[r2SCAN+rVV10] SnPt₄S₇Se₃ in P3m1: formation enthalpy = -0.48 eV per atom
[PET-OMat-S (machine-learned potential)] Pd₆Se in R3̄m: frequency of the lowest Γ-point optical mode (negative values denote imaginary frequencies) = 33.69 cm⁻¹
[DFT-PBEsol] Sc4Ag2CuAl in R-3m: theoretical bandgap = 0.00 eV
[DFT-PBEsol] FeNiB₂ in Amm2: cell volume per atom = 7.8 A^3/atom
[DFT-r2SCAN] ScTe2 in Immm, +1.5% uniaxial strain along [010]: cell volume per atom = 27.8 A^3/atom
[SevenNet-l3i5 (machine-learned potential)] YTiBr₆ in Fm3̄m: Voigt–Reuss–Hill shear modulus = 15.36 GPa, Young's modulus (Voigt–Reuss–Hill average) = 39.58 GPa, C11 = 77.09 GPa, C12 = 8.33 GPa, C44 = 8.33 GPa, Poisson's ratio (Voigt–Reuss–Hill average) = 0.289
[DFT-PBEsol] Cd₅ZnSSe₅ in P3m1, -3% biaxial strain parallel to (0001), zero out-of-plane strain: electron band mass = 0.07 m₀
[DFT-HSE06] CoCuAl in I4mm, at 8 GPa: cell volume per atom = 11.1 A^3/atom
[DFT-r2SCAN] SiSe₂ (silicon diselenide) in P2₁/c, -2% uniaxial deformation along [010]: total energy per atom referenced to zero strain = 0.699 meV per atom, stress along the uniaxial loading direction (positive for tension) = -0.412 GPa
[MACE-MPA-0 (machine-learned potential)] Sc₃Al₂Ga₂N₇ in R3m: cell volume per atom = 10.1 A^3/atom
[PET-OMAD-S+D3(BJ) (machine-learned potential)] Na₂O (disodium oxide) in Fd3̄m: cell volume per atom = 40.0 A^3/atom; vs expt.: Na2O (Fm-3m): volume 14.25 Å³/atom (diffraction)
[DD-r2SCANH] TiGeO₄ in I4₁/amd: theoretical bandgap = 4.64 eV
[PBEsol+SOC] TlFeCl₆ in R3̄: largest local spin magnetic moment μ_spin = 3.761 μ_B, max. abs. orbital moment on a single atom = 0.036 μ_B
[DFT-r2SCAN] Y₃In₃Si in Imm2: formation enthalpy = -0.59 eV per atom
[r2SCAN+D3(BJ)] Pt5SSe8Te in P3m1, +2% biaxial strain in the (0001) plane, other dimensions held: total energy per atom referenced to zero strain = 11.94 meV per atom, average of the two in-plane principal stresses (tension taken as positive) = 4.383 GPa
[DFT-r2SCAN] Ge₃Sn₄C₃ in R3m: electronic density of states near the Fermi level (within about 0.2 eV) = 0.299 states/eV per atom
[HSE06+D3] Br₃F in Cmc2₁, at 6 GPa: theoretical minimum direct band gap = 2.800 eV, harmonic mean of the directional hole effective masses = 1.341 m₀
[DFT (LDA)] MnIrO₄ in P2/m (remark: doubtful: it includes the strain energy of another functional's geometry): ΔE relative to P21 = 0.90 meV per atom
[DFT-HSE06] InAl₅As₄Sb₂ in P3m1: theoretical bandgap = 0.27 eV
[MACE-MPA-0 (machine-learned potential)] Ta₂MnPd₉ in I4/mmm, -1.2% uniaxial deformation along [100] (remark: not the ground state): total energy per atom referenced to zero strain = 1.887 meV per atom, stress along the uniaxial loading direction (positive for tension) = -3.330 GPa
[MACE-MPA-0 (machine-learned potential)] AgVS₂ in P6₃/mmc: cell volume per atom = 17.4 A^3/atom
[WC] V2Cr3 in I4/mmm: electronic density of states near the Fermi level (within about 0.2 eV) = 0.653 states/eV per atom
[DFT-r2SCAN] Ca₃Cu₇MgZn in R3̄m, R3̄m atomic arrangement with 0% mixed pairs: cell volume per atom = 16.9 A^3/atom
[WC] CuCr5Se8 in F-43m (remark: doubtful: it includes the strain energy of another functional's geometry): formation enthalpy = -0.48 eV per atom
[PET-OMAD-S (machine-learned potential)] NbPd₂Al in P6₃/mmc: cell volume per atom = 15.9 A^3/atom
[rVV10] C₃H₅N₅ in P2₁/c, at 1 GPa (remark: without LO-TO splitting): highest optical phonon frequency at Γ = 3179 cm⁻¹
[rVV10] Li2Ge2S3 in C2/m: theoretical bandgap = 0.73 eV
[MACE-MPA-0 (machine-learned potential)] Ca₂CuO₃ (dicalcium cuprate) in Immm, at 5 GPa: cell volume per atom = 12.4 A^3/atom; vs expt.: Ca2CuO3 (Immm) at ambient pressure: volume 12.56 Å³/atom (diffraction)
[DFT-PBEsol] Ga₆As₅Sb in Pm: cell volume per atom = 23.9 A^3/atom
[DFT-r2SCAN] VNi in Amm2: formation enthalpy = -0.10 eV per atom
[PET-MAD-S 1.6 (machine-learned potential)] Ca₂Cu₂PAs in P6̄m2: frequency of the lowest Γ-point optical mode (negative values denote imaginary frequencies) = 91.53 cm⁻¹
[PBEsol+D3(BJ)] C21H12OTe2 in P2/c (remark: doubtful: it includes the strain energy of another functional's geometry): formation enthalpy = 0.11 eV per atom